First-principles data

According to DFT-PBEsol, lutetium oxysulfide (Lu2O2S) in No. 164 has a lowest zone-centre optic mode frequency (negative when imaginary) of 102.6 cm^-1, a κ_l,avg (300 K) of 14.59 W/m-K, an in-plane (⊥ c) lattice thermal conductivity at 300 K of 16.51 W/m-K, a lattice thermal conductivity parallel to c (300 K) of 10.75 W/m-K and a lattice thermal conductivity (κ_xx + κ_yy + κ_zz)/3 at 300 K with one isotope per element of 14.64 W/m-K.

At the PBEsol+DMFT level, RuCo2Ni2 in R-3m (-0.8% biaxial strain in the (0001) plane) shows a maximum dynamically screened moment of a d shell in the paramagnetic state of 0.908 Bohr magnetons, a largest instantaneous d-shell moment m_inst of 1.663 Bohr magnetons and a quasiparticle mass renormalization of 2.207.

According to rVV10, La2IrNi in No. 160 has a ΔH_f of -0.43 eV per atom.

At the PBEsol+D3(BJ) level, Ba3Sr3AsP2Br3 in Cm (remark: doubtful) shows a direction-averaged hole mass m_h (harmonic mean) of 0.717 m0.

According to DFT-r2SCAN, TiSnTaS6 in No. 156 has a calculated energy gap of 0.00 eV.

At the DFT-PBEsol level, TaNbTe2 in P-62m shows a cell volume per atom of 20.9 A^3/atom.

At the DFT-HSE06 level, VNi in P4/mmm shows a calculated energy gap of 0.00 eV.

At the DFT-PBEsol level, Hf2VAu in No. 123 (remark: doubtful: the average over energy may be far from the value at the Fermi level itself, and can even change the other way) shows a mean density of states in a window of roughly ±0.2 eV centred on E_F of 1.080 states/eV per atom.

When unstrained MgGa2Se4 (defect chalcopyrite-like, tetragonal, I-4) is measured, the band gap is 2.96 eV (powder, 300 K, UV-Vis-NIR diffuse reflectance). At the revPBE0 level, MgGa2Se4 in P-42m (on the lattice of MgAl2Se4) shows a calculated energy gap of 3.02 eV.

At the MACE-MPA-0+D3(BJ) (machine-learned potential) level, RbLiMgSe2 in No. 119 shows a B_0 of 26 GPa.

At the DFT (LDA) level, GaSi3C3N in No. 6 shows a cell volume per atom of 10.3 A^3/atom.

Experimentally, CoAs2 (P21/c) has a band gap of 0.35 eV (thermal gap, approximate). According to LC-ωPBE, CoAs2 in P21/c has a calculated E_g (direct) of 3.883 eV.

At the PET-MAD-S 1.6 (machine-learned potential) level, ordered NaBeSb0.5As0.5 in No. 187 (1/1 superlattice) shows a Debye temperature from elastic constants of 347.0 K.

According to DFT-r2SCAN, TaTiSi in No. 139 has a mass density of 9.147 g/cm^3, an average distance from each atom to its closest neighbor of 2.608 angstrom, an a-axis length of 3.611 angstrom, a c lattice constant of 14.30 angstrom and an avg. NN distance at the Ta site (5 neighbors) of 2.644 angstrom.

Experiment gives unstrained KNbO3 (Amm2) a static permittivity of 1000 (component associated with r42). At the DFT-r2SCAN level, rhombohedral KNbO3 in R3m (+2% biaxial strain in the (0001) plane) shows a total (electronic + ionic) dielectric constant of 26.1.

As measured, unstrained Ag (P63/mmc) has a volume of 18.04 Å³/atom (diffraction). According to GFN1-xTB (tight binding), 4H-Ag in P63/mmc (+2.4% uniaxial strain along [11-20]) has a cell volume per atom of 19.0 A^3/atom.

At the r²SCAN+D3(BJ) level, Pb2CdI6 in No. 162 (pressurized to 6 GPa) shows a calculated energy gap of 1.76 eV.

At the DFT (LDA) level, WMnIrRh in No. 119 (remark: not the ground state) shows a mean density of states in a window of roughly ±0.2 eV centred on E_F of 1.008 states/eV per atom, a mean Fermi velocity ⟨v_F⟩ of 3.413 10⁵ m/s, a spin polarization near E_F of 12.34 % and a highest spin moment of any atom of 2.396 Bohr magnetons.

According to DFT-r2SCAN, Cs3RbAuI2Cl in No. 6 has a Rb–neighbour distance averaged over the 6 closest atoms of 3.621 angstrom and a Cs–neighbour distance averaged over the 6 closest atoms of 3.712 angstrom.

According to AM05, ilmenite magnesium titanate (-1.2% axial strain in the [1-100] direction) has a total energy per atom referenced to zero strain of 1.159 meV per atom and a uniaxial stress σ (positive in tension) of -3.015 GPa.

According to rev-vdW-DF2, hexagonal tungsten carbide has a lowest zone-centre optic mode frequency (negative when imaginary) of 587.4 cm^-1.

According to DFT-r2SCAN, silver(III) oxide (Ag2O3) in No. 43 (-1.5% axial strain in the [001] direction) has a lowest zone-centre optic mode frequency (negative when imaginary) of 107.4 cm^-1.

At the MACE-MPA-0 (machine-learned potential) level, V2PdGa in P4/mmm shows a ΔH_f of -0.28 eV per atom.

According to HSE06+D3(BJ), NbPtS2Se2 in No. 164 has a mean density of states in a window of roughly ±0.2 eV centred on E_F of 0.340 states/eV per atom, a Hill-averaged shear modulus G_H of 33.37 GPa, a Hill-averaged Young's modulus of 83.36 GPa, an elastic constant C11 of 155.0 GPa, an elastic constant C12 of 52.42 GPa and an elastic constant C13 of 26.90 GPa.

According to PET-MAD-S 1.6 (machine-learned potential), CdZn5S4Se2 in No. 156 (strained +2.25% in shear between [11-20] and [1-100]) has a total energy per atom referenced to zero strain of 0.908 meV per atom and a τ of 0.616 GPa.

At the DFT-HSE06 level, ZnSn3 in I4/mmm (remark: doubtful: it relaxed to a cell whose proportions differ from the given one's by over 8%) shows a calculated energy gap of 0.00 eV.

According to GLLB-SC, ScTlGeBr6 in No. 149 has a direction-averaged hole mass m_h (harmonic mean) of 2.220 m0.

According to RPA@r²SCAN, BeCdO2 in No. 26 has an energy relative to the Pmn21 phase of -24.91 meV per atom.

According to WC, LaYCu2 in No. 38 (remark: doubtful: it includes the strain energy of another functional's geometry) has a ΔH_f of -0.18 eV per atom.

According to RS-DDH, ordered YSc0.5In0.5N2 in No. 65 (-2% axial strain in the [010] direction) has a calculated E_g (direct) of 1.546 eV.

When unstrained NbSe2 (R3m) is measured, the volume is 21.62 Å³/atom (diffraction). According to DFT (LDA), 3R-NbSe2 in R3m (-1% uniaxial strain along [11-20]) has a cell volume per atom of 20.2 A^3/atom.

According to DFT-PBEsol, Li2BaSnTe2Se2 in No. 42 (remark: doubtful) has an orientationally averaged electronic relative permittivity ε_r,∞ of 7.201 and a directionally averaged long-wavelength refractive index of 2.683.